Calculated properties

| Crystal | Symmetry | Method | Atomic volume [A^3/atom] | experimental value |
|---|---|---|---|---|
| magnesium zinc oxide MgZn3O4 | R3m, no. 160 | HSE06 hybrid DFT | 11.9 | - |
| barium nickel cobalt oxide BaNi3Co2O10 | C2/m, no. 12 | r2SCAN+U+rVV10 | 13.0 | - |
| beryllium zirconium nitride Be4ZrN4 | P4/nbm, no. 125 | r2SCAN meta-GGA | 8.2 | - |
| barium indium oxide Ba2In2O5 | Pbam, no. 55 | r2SCAN meta-GGA | 16.4 | Ba2In2O5 (Ima2): volume = 16.97 Å³/atom (diffraction) |